Crystal & Space group & Case & Functional & Average volume per atom [Å^3/atom] & experiment \\
\hline
alpha-HfNBr & - & - & GGA-PBE & 24.3 & volume 21.12 Å³/atom (diffraction) \\
Hg$_3$Tl$_2$Te$_2$Se$_2$ & C2/c & - & r²SCAN & 32.1 & - \\
MoV$_5$Si$_2$ & P$\bar{4}$m2 & - & GGA-PBE & 13.3 & - \\
ordered K$_{0.5}$Na$_{0.5}$MnO$_2$ & P2$_1$/m & - & r2SCAN+U+rVV10 & 11.9 & - \\
CrAlLi$_2$O$_4$ & P2/c & - & r2SCAN+U & 8.4 & - \\
In$_2$ZrMg & P4/mmm & - & r²SCAN & 22.2 & - \\
Co$_5$Zr & F$\bar{4}$3m & - & GGA-PBE & 12.7 & - \\
α-AlCuCl$_4$ & - & - & r2SCAN+D4 & 23.8 & AlCuCl4 (Pna21): volume 25.06 Å³/atom (293 K, diffraction) \\
Rb2MnS2 & Ibam & - & r²SCAN & 29.4 & volume 29.44 Å³/atom (diffraction) \\
ordered PBr$_{0.5}$Cl$_{3.5}$ & Cm & - & r2SCAN+D4 & 30.4 & - \\
Tb2O3 & C2/m & - & r²SCAN & 14.0 & volume 14.19 Å³/atom (diffraction) \\
BeOs$_2$ & Pnma & - & r²SCAN & 12.1 & - \\
TaTiMn$_2$O$_6$ & R3 & - & r²SCAN & 11.2 & - \\
Mn3Si & Fm-3m & - & GGA-PBE & 11.2 & volume 11.67 Å³/atom (diffraction) \\
Al$_3$ScO$_6$ & R3 & - & HSE06 & 9.2 & - \\
RaCs$_4$SbBr$_3$ & R3m & - & r2SCAN+rVV10 & 44.2 & - \\
PaIrIn & Pnma & no spin & r²SCAN & 21.5 & - \\
Al$_3$Rh$_4$Mn & Im$\bar{3}$m & - & GGA-PBE & 13.6 & - \\
PbSnSeS & P21/m & - & r2SCAN+rVV10 & 26.6 & - \\
Al$_6$Sc$_2$La & I4$_1$/amd & - & GGA-PBE & 19.8 & - \\
RhRuMnAs & P4/nmm & - & r²SCAN & 13.8 & - \\
K2V2Br5F & P21 & - & r²SCAN & 28.4 & - \\
Cs6SnI2 & P4/mnc & - & GGA-PBE & 83.9 & - \\
ThCI & C2/m & - & r2SCAN+rVV10 & 26.6 & - \\